| compound | symmetry | system | measured | theory | average volume per atom [Å3/atom] |
|---|---|---|---|---|---|
| GaAlAg₂SSe₃ | P1, No. 1 | - | - | PET-OMAD-S (machine-learned potential) | 23.2 |
| SnNiF₆ | R-3, No. 148 | - | volume = 13.18 Å³/atom (diffraction) | DFT-HSE06 | 14.0 |
| SnScIO₆ | P312, No. 149 | - | - | HISS | 14.1 |
| LiRhGa2 | Fm-3m | - | volume = 13.55 Å³/atom (diffraction) | AM05 | 13.4 |
| GaB₄N₄P | R3m, No. 160 | - | - | DFT-PBEsol | 8.0 |
| HfSn2S5Se | P3m1 | - | - | r2SCAN+D3(BJ) | 23.3 |
| vacancy-ordered double perovskite rubidium hexabromostannate(IV) | Fm-3m, No. 225 | - | - | DFT-r2SCAN | 34.5 |
| RhGeO₄ | Cmmm, No. 65 | - | - | DFT (LDA) | 9.8 |
| Al₂B₆N₅P₃ | P3m1, No. 156 | (0001)-plane biaxial strain: -3% | - | GFN1-xTB (tight binding) | 9.3 |
| GaAl2P2As | P3m1 | - | - | GFN1-xTB (tight binding) | 21.9 |
| Ag₂RhBa | R-3m, No. 166 | - | - | HSE03+SOC | 25.7 |
| β-diarsenic tritelluride | R-3m, No. 166 | (0001)-plane biaxial strain: +1.6% | unstrained As2Te3 (C2/m): volume = 28.47 Å³/atom (diffraction) | r2SCAN+D3(BJ) | 28.4 |